CsIF [I4/mmm]
functional: PBEsol
remark: without LO-TO splitting
ω_max(Γ): 252 cm^-1

CuIr₂Hf [P4/mmm]
functional: optPBE-vdW
Debye temperature derived from elastic moduli: 323.8 K

TaW2CN2 [C2], at 5 GPa
functional: r²SCAN
computed bandgap energy: 0.00 eV

CdCu2SiSe4 [I-42m]
functional: PBEsol
computed lowest direct bandgap: 0.342 eV

Cu2HgSnTe4 [I-42m], +2.25% shear strain between [110] and [001]
functional: r²SCAN
E_strained − E_unstrained: 1.340 meV atom⁻¹
shear stress component: 0.628 GPa

In3AlP3As [R3m]
functional: HSE06
computed bandgap energy: 1.33 eV

Co₂Sc₃Mg [P4/mmm]
functional: WC
magnetization M: 0.15 μB per atom

Zn3Se2Te [Imm2], -3% biaxial strain in the (001) plane
functional: PBEsol
remark: doubtful
ε(0): 10.7

chalcopyrite ZnGeAs₂ [I4̄2d], under biaxial strain of +3.6% in the (110) plane, other dimensions fixed
functional: r2SCAN+D3(BJ)
E_strained − E_unstrained: 29.43 meV atom⁻¹
mean in-plane stress σ_∥ (positive = tensile): 5.440 GPa

HgBaAsH [P4/nmm], -1% (001) biaxial strain
functional: HSE06
remark: doubtful: it relaxed to a cell whose proportions differ from the given one's by over 8%
E_strained − E_unstrained: 0.942 meV atom⁻¹
mean in-plane stress σ_∥ (positive = tensile): -0.701 GPa

Sc₂PN [P4/mmm], at p = 3 GPa
functional: HSE12
average volume per atom: 14.8 Å^3/atom

WO₃ [Pbcm], +0.75% axial strain in the [100] direction
functional: WC
average volume per atom: 14.0 Å^3/atom
experiment: unstrained WO3 (P21/c): volume = 13.24 Å³/atom (diffraction)

SnRu₃Hf₂ [P3̄m1]
functional: rev-vdW-DF2
remark: doubtful: it includes the strain energy of another functional's geometry
ΔE_f: -0.69 eV per atom

Si [Ia-3], -2.4% biaxial strain in the (001) plane, other dimensions held
functional: vdW-DF2
E_strained − E_unstrained: 14.44 meV atom⁻¹
mean in-plane stress σ_∥ (positive = tensile): -4.998 GPa

MgPb4S4Se [C2/m]
functional: LC-ωPBE+SOC
computed bandgap energy: 4.37 eV

BaIr2Sn2 [I4/mmm]
functional: r²SCAN
ΔE_f: -0.47 eV per atom